DFT results

Calculations on alpha-PbO2-type SnO2 [Pbcn] with MACE-MPA-0 (machine-learned potential) yield an energy of formation of -1.81 eV per atom. In the lab, SnO2 (rutile, P42/mnm) shows a formation enthalpy of -2.006 eV/atom.
With HISS, we obtain for GaB₄P₄Sb [Imm2] (remark: doubtful) a calculated smallest direct gap of 0.670 eV.
Calculations on SbGa₃NAs₃ [Pm] with DFT-PBEsol yield an elastic Debye temperature of 256.1 K.
With DFT-PBEsol, we obtain for MgLaRhGe2 [I-4m2] a bulk modulus of 102 GPa.
Calculations on ZrGeO₄ [Cmmm] with DFT (LDA) yield a transverse speed of sound in a polycrystal of 4.392 km/s and an elastic Debye temperature of 658.6 K.
With MS2, we obtain for Sr₃CaO₈ [P2] (remark: doubtful: it includes the strain energy of another functional's geometry) an energy of mixing from SrO2 and CaO2 in the C2/c structure of 12.22 meV/atom.
With GAM, we obtain for Na₂CsNbO₄ [I4̄2m] a mean electron mass of 0.63 electron masses.
With DFT (r2SCAN), we obtain for Ba₂Se₃S [P1] (remark: doubtful) a mean electron mass of 0.23 electron masses.
With DFT-PBEsol, we obtain for VNb₄ [R3̄m] a resistivity times mean free path, ρλ (in the basal plane) of 4.798 10⁻¹⁶ Ω m², a resistivity times mean free path, ρλ (along c) of 4.449 10⁻¹⁶ Ω m², a Poisson's ratio (Hill average) of 0.425, a longitudinal speed of sound in a polycrystal of 5.119 km/s, a transverse speed of sound in a polycrystal of 1.844 km/s and an elastic Debye temperature of 244.1 K. Measurements on V0.2Nb0.8 (alloy, Im-3m) find a Debye temperature of 275 K (calorimetric, low-temperature specific heat).
With QSGW, we obtain for SiSe₂ [I4̄2d] a calculated band gap of 4.08 eV. As measured, SiSe2 (phase not stated) has a band gap of 2.4 eV.
Calculations on CsLi₂Bi [Pmmn] with DFT (r2SCAN) (remark: doubtful) yield a hole mass (harmonic mean over directions) of 0.288 m_e.
Calculations on PdSn₂ [I4/mcm] with PET-OMAD-S (machine-learned potential) yield a volume of 20.6 Å³ per atom. In experiments on PdSn2 (I41/acd), the volume is 21.37 Å³/atom (diffraction).
Calculations on frankdicksonite (BaF₂) (-1.6% biaxial strain in the (110) plane) with PET-OMat-S (machine-learned potential) yield a lowest optical phonon at the zone centre (negative if imaginary) of 171.1 cm⁻¹, a mean lattice thermal conductivity at 300 K of 6.168 W/(m K) and a mean lattice thermal conductivity at 300 K with a single isotope of each element of 6.182 W/(m K). In experiments on unstrained BaF2 (Fm-3m), the thermal conductivity is 0.109 W/(cm K), or 10.9 W/(m K) (single crystal, 305 K).
Calculations on LiIn₃ [I4/mmm] with r²SCAN+rVV10 yield a density of states within about 0.2 eV of the Fermi level of 0.328 states/eV per atom and a mean Fermi velocity of 12.35 10⁵ m/s.
Calculations on TiNbRu3Al [Amm2] with DFT-PBEsol yield a resistivity at 300 K of 11.4 μΩ cm.
Calculations on MgZnO₂ [Cmmm] with rMGGAC yield a calculated band gap of 2.68 eV. Experiment gives Mg0.5Zn0.5O (alloy) a band gap of 4.5 eV (film, metastable solid solution).
With DFT-PBEsol, we obtain for Zn5S2Se2Te [R3m] (-1.5% biaxial strain in the (10-10) plane) a volume of 21.7 Å³ per atom.
Calculations on BaSr2TiSn2O9 [P3m1] with rigid-ion Morse (force field) (remark: without LO-TO splitting) yield a top optical phonon of 829 cm⁻¹.
With DFT-PBEsol, we obtain for Ga₄AlAs₄N [P1] a volume of 19.7 Å³ per atom.
With DFT (r2SCAN), we obtain for SnSi4GeC4 [Cm] a density of states within about 0.2 eV of the Fermi level of 0.079 states/eV per atom.
Calculations on Hf₂W₃Pt [R3̄m] with WC yield a density of states within about 0.2 eV of the Fermi level of 0.856 states/eV per atom.
With HSE12s, we obtain for Cs₂AuCl [Cmcm] a calculated smallest direct gap of 0.771 eV.
Calculations on Y₃H₃I₂ClBr₃ [Cm] with HSE06+D3(BJ) yield an energy of formation of -1.85 eV per atom.
Calculations on TiPd2Zn [I4/mmm] with PET-OMAD-S (machine-learned potential) yield a shear modulus (Hill average) of 58.19 GPa, a Young's modulus (Hill average) of 155.5 GPa, an elastic constant C11 of 192.6 GPa, an elastic constant C12 of 138.6 GPa, an elastic constant C13 of 136.5 GPa and an elastic constant C33 of 216.3 GPa.